DFT results

| Compound | Space group | Case | Method | Remark | Result | experimental value |
|---|---|---|---|---|---|---|
| Ga<sub>2</sub>TeSe | P-6m2, no. 187 | - | PBE0@PBE | - | theoretical minimum direct band gap 1.353 eV | GaTe0.5Se0.5 (alloy, monoclinic, C2/m): band gap = 1.8 eV (nanostructure, photoluminescence) |
| Ba<sub>3</sub>ZrSn<sub>2</sub>O<sub>9</sub> | P-3m1, no. 164 | - | r2SCAN meta-GGA | - | K<sub>0</sub> 161 GPa | - |
| Hf<sub>2</sub>ZrSnSe<sub>8</sub> | - | 2D slab | HSE06 hybrid DFT | doubtful: the step to a band edge, which was taken from another method's bands, may not hold here | work function φ 6.21 eV | - |
| Ag2Tl2AsCl | Pmn21 | +2% uniaxial strain along [001], other dimensions held | GGA-PBE | - | N(E) within ~0.4 eV of E<sub>F</sub> 0.123 states/eV per atom; E<sub>strain</sub> 1.068 meV/atom; uniaxial stress σ (positive in tension) 0.676 GPa | - |
| α-NaAlO<sub>2</sub> | - | ε<sub>biax</sub> = -1.2% in the (0001) plane | GGA-PBEsol | doubtful | hole effective mass m<sub>h</sub>* harmonically averaged over directions 1.036 m0 | - |
| L12 AuPd<sub>3</sub> | Pm-3m, no. 221 | - | PW91 | - | atomic volume 16.0 Å^3/atom | - |
| Pt3SSe5 | P3m1 | - | PBE+D3(BJ) | - | theoretical E<sub>g</sub> 0.00 eV | - |
| Pb2NbSnO6 | P4/mmm | - | vdW-DF-C09 | doubtful: it includes the strain energy of another functional's geometry | E<sub>f</sub> -1.86 eV per atom | - |
| gamma-TiH | P4<sub>2</sub>/mmc, no. 131 | ε<sub>biax</sub> = -1.5% in the (001) plane | PET-OMAD-S (machine-learned potential) | without LO-TO splitting | highest optical phonon frequency at Γ 1438 cm-1 | - |
| MgSnO<sub>2</sub> | P4mm, no. 99 | - | rev-vdW-DF2 | - | lattice parameter along the a axis 3.920 Å; lattice parameter c 12.88 Å; density 4.406 g/cc; mean nearest-neighbour distance 2.098 Å | - |
| half-Heusler TiNiSi | - | - | PET-OMat-S (machine-learned potential) | - | lowest optical phonon frequency at Γ (imaginary shown as negative) 292.8 cm-1 | - |
| Bi<sub>6</sub>TeSe<sub>5</sub> | P3m1, no. 156 | - | PBE+D3(BJ) | - | lattice parameter along the a axis 4.253 Å; lattice parameter c 22.86 Å; density 8.237 g/cc; mean nearest-neighbour distance 2.966 Å; minimum first-shell coordination distance d<sub>min</sub> of Te 3.052 Å; distance from Te to its farthest first-shell neighbor 3.052 Å | - |